First-principles data

B1 RbCl by r²SCAN+D3(BJ) → V/N 35 Å^3/atom; vs experimental value: volume = 35.63 Å³/atom (diffraction)
SnSi2O6 (C2), at 1.5 GPa by PET-OMat-S (machine-learned potential) → V/N 14 Å^3/atom
CoCuSi2 (No. 31), -2.25% isotropic strain within the (100) plane by DFT-PBE → V/N 12 Å^3/atom
ZrNbC2 (No. 59) by DFT-PBEsol → V/N 12 Å^3/atom
ordered Ge0.25Si0.75C (No. 25), pressurized to 1 GPa by GFN1-xTB (tight binding) → V/N 12 Å^3/atom
WMoGe2Si2 (Cm), +1.2% biaxial strain in the (010) plane by DFT-r2SCAN → V/N 14 Å^3/atom
Al2NP (No. 156) by DFT-PBE → V/N 15 Å^3/atom
ZrNbN2 (No. 166) by DFT-PBEsol → V/N 11 Å^3/atom